{"formula": "orthorhombic NbRuIrCo", "sg": "Pmmm", "case": "+0.8% biaxial strain in the (001) plane", "xc": "MACE-MPA-0 (machine-learned potential)", "energy relative to the unstrained cell [meV/atom]": 2.341, "mean in-plane stress, positive in tension [GPa]": 3.264}
{"formula": "K2NiF4-type Ca2SiO4", "sg": "I4/mmm", "case": "+2.4% uniaxial strain along [110]", "xc": "GGA-PBEsol", "volume [Å³/atom]": 11, "experiment": "unstrained Ca2SiO4 (P21/c): volume 14.02 Å³/atom (298 K, diffraction)"}
{"formula": "rhombohedral LuScAl2O6", "sg": "R3", "xc": "r²SCAN", "density [g/cm³]": 6.184, "mean distance to the nearest neighbour [Å]": 1.924, "lattice constant a [Å]": 5.143, "lattice constant c [Å]": 13.01, "mean distance from Sc to its 6 nearest neighbours [Å]": 2.145, "mean distance from Al to its 6 nearest neighbours [Å]": 1.911}
{"formula": "tetragonal V2MnIr2Ru", "sg": "I4mm", "xc": "r²SCAN", "remark": "doubtful: it relaxed to a cell whose proportions differ from the given one's by over 8%", "density of states within about 0.4 eV of the Fermi level [states/eV per atom]": 0.785, "spin polarisation near the Fermi level [%]": 58.67, "shear modulus (Hill average) [GPa]": 79.61, "Young's modulus (Hill average) [GPa]": 214.9, "highest zone-centre vibration of the computed cell [cm⁻¹]": 301.1, "largest spin moment on one atom [μB]": 3.965}
{"formula": "Ca4Pt2FeNiN2", "sg": "I4/mmm", "xc": "MACE-MPA-0 (machine-learned potential)", "volume [Å³/atom]": 18}
{"formula": "orthorhombic NbAu2", "sg": "Immm", "xc": "r²SCAN", "formation energy [eV/atom]": -0.1}
{"formula": "Ga3BP4", "sg": "P-4m2", "case": "+1.5% biaxial strain in the (001) plane", "xc": "OFR2", "calculated band gap [eV]": 0.8}
{"formula": "orthorhombic AlInO2Cl2", "sg": "Pmm2", "xc": "LDA", "formation energy [eV/atom]": -2.2}
{"formula": "ZnSnSb2", "sg": "I-42d", "case": "+0.75% biaxial strain in the (110) plane", "xc": "HISS", "calculated band gap [eV]": 0.8, "experiment": "unstrained ZnSnSb2 (chalcopyrite, I-42d): band gap 0.4 eV"}
{"formula": "tetragonal Bi2MoO6", "sg": "I-42m", "xc": "PET-OMat-S (machine-learned potential)", "volume [Å³/atom]": 16, "experiment": "Bi2MoO6 (Pca21): volume 13.64 Å³/atom (diffraction)"}
{"formula": "rhombohedral BaPdLiGa", "sg": "R3m", "case": "on the lattice of BaPdCuGa", "xc": "HSE", "remark": "without LO-TO splitting", "highest zone-center phonon [cm-1]": 387}
{"formula": "Ta5NbC6", "sg": "P-62m", "xc": "PET-OMAD-S (machine-learned potential)", "bulk modulus [GPa]": 277}
{"formula": "monoclinic Cu2ZnGeTe3S", "sg": "Cm", "case": "+1.2% uniaxial strain along [010]", "xc": "PET-OMAD-S (machine-learned potential)", "remark": "without LO-TO splitting", "highest zone-center phonon [cm-1]": 304}
{"formula": "rhombohedral TlCu2InCl6", "sg": "R-3", "xc": "GGA-PBEsol", "lowest optical phonon at the zone centre (negative if imaginary) [cm⁻¹]": 33.24}
{"formula": "cubic LaAlF6", "sg": "Fm-3m", "xc": "GGA-PBEsol", "mean electronic relative permittivity": 1.988, "long-wavelength refractive index (mean over directions)": 1.410, "birefringence (extraordinary less ordinary index)": 0.000}
{"formula": "TaNb2CN2", "sg": "Cm", "xc": "GGA-PBEsol", "resistivity at 300 K [μΩ cm]": 21}
{"formula": "rhombohedral SrThCl6", "sg": "R-3", "xc": "GGA-PBEsol", "remark": "without LO-TO splitting", "highest zone-center phonon [cm-1]": 302}
{"formula": "rhombohedral Tl2Ga2Se3Te", "sg": "R3m", "case": "+0.8% biaxial strain in the (0001) plane", "xc": "HSE06+D3(BJ)", "volume [Å³/atom]": 28}
{"formula": "monoclinic Mo2S2SeTe", "sg": "Cm", "case": "-2% biaxial strain in the (100) plane", "xc": "HSE06+D3(BJ)", "remark": "without LO-TO splitting", "highest zone-center phonon [cm-1]": 469}
{"formula": "orthorhombic MoWGe2Si2", "sg": "Cmmm", "xc": "MS-PBEl", "volume [Å³/atom]": 14}
{"formula": "velikite (Cu2HgSnS4)", "case": "+1% uniaxial strain along [110]", "xc": "PET-OMat-S (machine-learned potential)", "energy relative to the unstrained cell [meV/atom]": 0.410, "uniaxial stress, positive in tension [GPa]": 0.617}
{"formula": "BaMgAu", "sg": "P-6m2", "xc": "r²SCAN", "resistivity times mean free path, ρλ (in the basal plane) [10⁻¹⁶ Ω m²]": 17.54, "resistivity times mean free path, ρλ (along c) [10⁻¹⁶ Ω m²]": 21.26}
{"formula": "LaCu2GeSi", "sg": "I4mm", "xc": "r²SCAN", "remark": "without LO-TO splitting", "highest zone-center phonon [cm-1]": 314}
{"formula": "trigonal HfSSe", "sg": "P3m1", "xc": "GW (G0W0@r²SCAN)", "calculated smallest direct gap [eV]": 2.720}